Calculated properties

Within r2SCAN+U, CaCuP2O7 (space group P-1, triclinic) is found to have a largest local spin moment inside an integration sphere of 0.76 Bohr magnetons.
Within r²SCAN, Y3PdCu3 (space group Imm2, orthorhombic) is found to have an average Bader charge of Y of 1.60 e, an average Bader charge of Pd of -1.37 e and an average Bader charge of Cu of -1.14 e.
Rb3Pr3P4S16 (space group P-1, triclinic) was studied in r2SCAN+rVV10, where its average volume per atom equals 26.6 Å³/atom. In the lab, Rb3Pr3P4S16 (P-1) shows a volume of 26.72 Å³/atom (diffraction).
LuPu2O6 (space group Immm, orthorhombic) was studied in r²SCAN, where its plutonium site moment equals 3.31 Bohr magnetons.
Within r²SCAN, MnNi4Au (space group F-43m, cubic) is found to have an ε1 at 633 nm of -7.8 and an ε2 at 633 nm of 19.
LaMgIrZn2 (space group Imm2, orthorhombic) was studied in r²SCAN, where its occupation n_5d per La atom equals 2.5, its lanthanum 5d band centre (filled states only, Fermi level at zero) equals -2.66 eV, its occupation n_4f per La atom equals 0.2, its lanthanum 4f band centre (filled states only, Fermi level at zero) equals -1.78 eV, its occupation n_5d per Ir atom equals 8.4 and its iridium 5d band centre (filled states only, Fermi level at zero) equals -2.47 eV.
CrV5(PO4)6 (space group P1, triclinic) was studied in r2SCAN+U, where its elastic modulus c45 equals -1.7 GPa, its elastic modulus c46 equals 5.1 GPa and its elastic modulus c56 equals 12.1 GPa.
Within r²SCAN, RbKCO3 (space group C2/c, monoclinic) (remark: elastically unstable) is found to have an elastic modulus c46 of -3.7 GPa.
Within r²SCAN, Ti3Nb2In (space group P4/mmm) is found to have a (ρλ)_max (worst transport axis) of 43.5 ×10⁻¹⁶ Ω m².
Within r²SCAN, VMnAs2 (space group Pnnm, orthorhombic) is found to have a g(EF) of 0.44 per eV per atom.
Within r2SCAN+U, VP2O6 (space group C2/c, monoclinic) is found to have an effective electron mass in the c direction of 0.43 m_0, an effective electron mass in the b direction of 0.60 m_0 and an electron effective mass m* parallel to the reciprocal axis a* of 0.66 m_0.
LaYGa6 (space group P-6m2, hexagonal) was studied in r²SCAN, where its imaginary part of the dielectric constant due to interband transitions at 0.5 eV equals 48, its imaginary part of the dielectric constant due to interband transitions at 0.75 eV equals 38, its imaginary part of the dielectric constant due to interband transitions at 1 eV equals 39, its imaginary part of the dielectric constant due to interband transitions at 1.25 eV equals 42, its imaginary part of the dielectric constant due to interband transitions at 1.5 eV equals 50 and its imaginary part of the dielectric constant due to interband transitions at 2 eV equals 33.
Within r²SCAN, V3WMo8 (space group Immm, orthorhombic) is found to have an average Bader charge of V of 0.72 e, an average Bader charge of W of -0.31 e and an average Bader charge of Mo of -0.23 e.
Within r²SCAN, CuMn4InSe8 (space group F-43m, cubic) is found to have a mean Cu Bader volume of 15.8 Å³, a mean In Bader volume of 20.8 Å³, a mean Mn Bader volume of 11.4 Å³ and a mean Se Bader volume of 28.6 Å³.
Ca2RhIrZn (space group Imm2, orthorhombic) was studied in r²SCAN, where its free-carrier plasma frequency equals 4.13 eV, its square root of the mean-square Fermi velocity equals 5.32 ×10⁵ m/s, its λ × ρ0 equals 16.7 ×10⁻¹⁶ Ω m², its lowest Drude plasma frequency equals 2.69 eV, its maximum plasma energy ħω_p equals 5.37 eV and its resistivity–mean free path product along the best axis equals 10.4 ×10⁻¹⁶ Ω m².
Er2ZrS5 (space group Pnma) was studied in r2SCAN shifted to the HSE06 gap, where its n∞ equals 2.81, its optical dielectric constant equals 7.91, its refractive index at 589 nm equals 3.06, its long-wavelength birefringence equals 0.065, its Δn(589 nm) equals 0.095 and its direct absorption edge (α = 1 μm⁻¹) equals 2.52 eV.
Within r2SCAN+rVV10, C13H16N4PtS4 (space group P-1, triclinic) is found to have an average Bader charge of N of -1.26 e, an average Bader charge of H of 0.05 e, an average Bader charge of Pt of 0.28 e, an average Bader charge of C of 0.29 e and an average Bader charge of S of 0.03 e.
LaMgAl (space group P-62m, hexagonal) was studied in r²SCAN, where its average volume per atom equals 26.9 Å³/atom.
NaBrF6 (space group R-3, rhombohedral) was studied in r2SCAN shifted to the HSE06 gap, where its n∞ equals 1.70, its optical dielectric constant equals 2.88, its refractive index at 589 nm equals 1.74, its long-wavelength birefringence equals 0.002, its Δn(589 nm) equals 0.001 and its Vd equals 22.
Within r²SCAN, Y11Co4In9 (space group Cmmm, orthorhombic) is found to have an electric field gradient Vzz at Co of 1.03 ×10²¹ V/m², a Co-site field-gradient asymmetry parameter of 0.82, a size of the Co NMR quadrupolar coupling CQ of 10.5 MHz and a highest nuclear quadrupole resonance frequency of cobalt of 2.09 MHz.
CsHg2AuCl8 (space group P-1, triclinic) was studied in r2SCAN+rVV10, where its occupation n_5p per Cs atom equals 6.0, its centre of gravity of the occupied Cs 5p states with respect to the top of the valence band equals -6.34 eV, its occupation n_5d per Hg atom equals 9.9, its centre of gravity of the occupied Hg 5d states with respect to the top of the valence band equals -5.43 eV, its occupation n_5d per Au atom equals 9.0 and its centre of gravity of the occupied Au 5d states with respect to the top of the valence band equals -3.53 eV.
Within r²SCAN, Hf2Zr4C3S3 (space group C2/c, monoclinic) is found to have a NN Hf–C separation of 2.29 angstrom, a NN Zr–C separation of 2.32 angstrom and a NN Hf–S separation of 2.67 angstrom.
Within r²SCAN, La4N2S (space group C2/m, monoclinic) is found to have a reflectivity at 450 nm of 20 %, a reflectivity at 550 nm of 22 %, a reflectivity at 633 nm of 33 % and a reflectivity at 650 nm of 35 %.
Within r²SCAN, Ca8RhAu2 (space group C2/m, monoclinic) is found to have an average volume per atom of 29.4 Å³/atom.
Sr2Cu3Si5 (space group Ibam, orthorhombic) was studied in r²SCAN, where its ε1 at 633 nm equals 5.3 and its ε2 at 633 nm equals 19.
Within r²SCAN, Ti3VGe2C2 (space group P3m1, trigonal) is found to have an imaginary part of the dielectric constant due to interband transitions at 3 eV of 15 and an imaginary part of the dielectric constant due to interband transitions at 5 eV of 13.
9R-BaRuO3 (space group R-3m, rhombohedral) was studied in r²SCAN, where its m* of holes parallel to the (001) plane equals 11 m_0 and its hole effective mass along c equals 0.77 m_0.
Within r2SCAN+U, ZnInMoF6 (space group P312, trigonal) is found to have a size of the In NMR quadrupolar coupling CQ of 46.8 MHz, a highest nuclear quadrupole resonance frequency of indium of 7.80 MHz, an electric field gradient Vzz at Mo of 2.55 ×10²¹ V/m², a Mo-site field-gradient asymmetry parameter of 0.00, a size of the Mo NMR quadrupolar coupling CQ of 1.36 MHz and a highest nuclear quadrupole resonance frequency of molybdenum of 0.407 MHz.
AuAlBr5 (space group C2/c) was studied in r2SCAN+rVV10, where its gold 5d density of states at the Fermi energy per eV per gold atom equals 0.12, its aluminum 3p density of states at the Fermi energy per eV per aluminum atom equals 0.002 and its bromine 4p density of states at the Fermi energy per eV per bromine atom equals 0.048.
Within r²SCAN, Al (space group P-62m, hexagonal) is found to have a g(EF) of 0.41 per eV per atom.
Within r2SCAN + spin-orbit coupling, Cs2I3O8(IO3) (space group P63, hexagonal) is found to have a spin-orbit-induced spin splitting in the valence band of 0.00 meV, a CB spin splitting of 68 meV and a linear spin-splitting coefficient of the conduction band of 0.27 eV Å.
Within r²SCAN, Y3Ge6N11 (space group P4bm, tetragonal) is found to have an occupation n_2p per N atom of 4.3 and a centre of gravity of the occupied N 2p states with respect to the top of the valence band of -2.53 eV.